Calculated properties

Measurements on Co2TiSn (Fm-3m) find a = 6.072 Å (295 K, X-ray powder diffraction).
Task: estimate the HSEsol result for Heusler Co2TiSn (Fm-3m).
Answer: lattice parameter along the a axis 6.018 Å

Experiment gives ClO8Pb2Se2V (P21) a = 8.333, b = 5.317, c = 10.71 Å (single crystal, 293 K, single-crystal X-ray diffraction, on the paper's own axes).
Task: estimate the DFT (PBEsol) result for ClO8Pb2Se2V (P21, no. 4).
Answer: lattice parameter along the a axis 8.339 Å, unit-cell parameter b 5.280 Å, c 10.651 Å and β 111.69 degrees

In the lab, Pd2SnZr (Fm-3m) shows a = 6.561 Å (cubic MnCu2Al-type full Heusler, 300 K, powder XRD).
Task: estimate the OFR2 result for Heusler Pd2SnZr.
Answer: lattice parameter along the a axis 6.560 Å

In the lab, GaN (P63mc) shows a = 3.189, c = 5.185 Å (hexagonal).
Q: What does rev-vdW-DF2 give for GaN?
A: The lattice parameter along the a axis is 3.205 Å and the c is 5.227 Å.

In the lab, NaBr (Fm-3m) shows a = 5.96 Å (cubic, single crystal).
Task: estimate the r²SCAN0 result for rock-salt NaBr (Fm-3m).
Answer: lattice parameter along the a axis 5.940 Å

As measured, GeTe4Zr (Cmc21) has a = 3.986, b = 15.95, c = 11.021 Å (orthorhombic layered, single crystal XRD, on the paper's own axes).
Task: estimate the r²SCANh result for GeTe4Zr (Cmc21, no. 36).
Answer: lattice parameter along the a axis 4.025 Å, unit-cell parameter b 16.805 Å and c 11.130 Å

Measurements on MgO3Ti (R-3) find a = 5.054, c = 13.905 Å (geikielite, powder, 298 K, after cooling from 890 C, X-ray diffraction).
Q: What does r²SCAN+D4 give for ilmenite MgO3Ti?
A: The lattice parameter along the a axis is 5.043 Å and the c is 13.835 Å.

Experimentally, Ho (P63/mmc) has a = 3.564, c = 5.631 Å (hcp, 293 K).
Q: What does HSE06+D3 give for hcp Ho (P63/mmc)?
A: The lattice parameter along the a axis is 3.522 Å and the c is 5.627 Å.